Simulation summary

Crystal & Space group & System & Method & Remark & Result & measured \\
\hline
AlN (aluminum nitride) & - & (10-10) face, slab thickness = 5.4 Å & PBEsol & - & ionization energy 5.73 eV & AlN (P63mc): ionisation energy 9.5 eV (air-exposed epitaxial film, unchanged after sputter and anneal, synchrotron ARUPS) \\
trigonal Pt2SSeTe2 & No. 156 & - & LDA & doubtful & density of states within about 0.4 eV of the Fermi level 0.388 states/eV per atom & - \\
KNiS2 & C2/c & (001) surface, 10.2 Å film & AM05 & - & work function 4.57 eV & - \\
trigonal Al2N3Sc & No. 164 & neutral N vacancy defect (v_N) (next to 1 Al and 4 Sc), 36-atom host supercell & r²SCAN0 & doubtful & calculated widest gap near the Fermi level 1.857 eV; net spin moment of the cell 0.000 μB; largest spin moment on one atom 0.000 μB & - \\
MgZnO2 & Pmmn & Na substituting for Mg (site 2 of 2), 25% Na & r²SCAN+rVV10 & - & calculated widest gap near the Fermi level 2.692 eV; calculated gap between filled and empty levels 0.000 eV & MgZnO2 (alloy, P63mc): band gap 4.5 eV (film) \\
B2 cesium chloride & - & I incorporated on the Cl sublattice (I_Cl), sublattice concentration 1/16 & HSE06@PBE & - & calculated widest gap near the Fermi level 6.006 eV; calculated gap between filled and empty levels 6.006 eV & undoped CsCl (CsCl type, Pm-3m): band gap 8.3 eV (mostly low-temperature values) \\
tetragonal Ge3IrLa & No. 107 & - & PET-OMat-S (machine-learned potential) & - & volume 20.4 Å³/atom & - \\
monoclinic ordered NiGe0.5Si0.5(001) & No. 11 & slab thickness = 17.3 Å & LDA & doubtful: it includes the strain energy of another functional's geometry & surface energy 1.74 J/m2 & - \\